First-principles data

Compound & Space group & Case & Theory & Remark & Result & experimental value \\
\hline
rock-salt AgCl & Fm-3m & -1.5% biaxial strain in the (110) plane & GGA-PBEsol & without LO-TO splitting & top zone-centre optical mode 138 cm-1 & unstrained AgCl (Fm-3m): highest zone-centre phonon 105 cm⁻¹ (290 K, far-infrared reflection) \\
NiAs-type ScTe & P63/mmc & +3% biaxial strain in the (0001) plane & GGA-PBE & - & lowest zone-center optical phonon frequency (negative if imaginary) 116.0 cm-1 & - \\
CdHgS5Zn3 & R3m, rhombohedral & (0001) plane strained biaxially by +0.8% & r²SCAN & - & lattice strain Δd/d0 of the (0001) planes -0.541 % & - \\
Cd2Se3Te2Zn3 & R3m, rhombohedral & - & PBE+D3 & doubtful: it includes the strain energy of another functional's geometry & enthalpy of formation -0.52 eV/atom & - \\
B2NP & P-3m1 & at 3 GPa & rVV10 & - & unit-cell parameter a 2.624 Å; c-axis length 13.92 Å; theoretical density 2.665 g/cm^3; mean distance to the closest neighbouring atom 1.659 Å; shortest N nearest-neighbour distance 1.515 Å; d_max from N to its first coordination shell 1.515 Å & - \\
NiPd2PtSi4 & Pm, monoclinic & - & GGA-PBEsol & - & unit-cell parameter a 5.443 Å; cell parameter along the b axis 3.465 Å; c-axis length 5.925 Å; theoretical density 8.603 g/cm^3; mean distance to the closest neighbouring atom 2.371 Å; conventional unit cell angle β 90.17 ° & - \\
Hf4Si6Ta5Ti & P3, trigonal & - & PET-OMAD-S (machine-learned potential) & - & enthalpy of formation -0.71 eV/atom & - \\
Tb2BiO2 & I4/mmm & - & GGA-PBE & - & magnetization M 2.37 μB/atom & - \\
N6Nb4TaV & P4/mmm, tetragonal & - & GGA-PBEsol & - & magnetization M 0.06 μB/atom & - \\
Ge2HfO6Zr & R3m, rhombohedral & 6 GPa & rev-vdW-DF2 & - & hole effective mass (harmonic mean over directions) 1.408 m_0 & - \\
Ge3Sn3N8 & Pm & +2% uniaxial strain along [001], other dimensions held & GGA-PBE & - & total energy per atom referenced to zero strain 2.768 meV atom⁻¹; uniaxial stress σ (positive in tension) 3.644 GPa & - \\
Al5Nb & R-3c, rhombohedral & - & GGA-PBE & - & theoretical density 3.846 g/cm^3; mean distance to the closest neighbouring atom 2.755 Å; unit-cell parameter a 5.053 Å; c-axis length 26.69 Å; mean distance between the niobium site and the 12 closest atoms 2.847 Å & - \\